Calculated properties

In experiments on ZrC (Fm-3m), the volume is 12.98 Å³/atom (298 K, diffraction). cubic ZrC was studied in rev-vdW-DF2, where its cell volume per atom equals 12.9 Å³ per atom.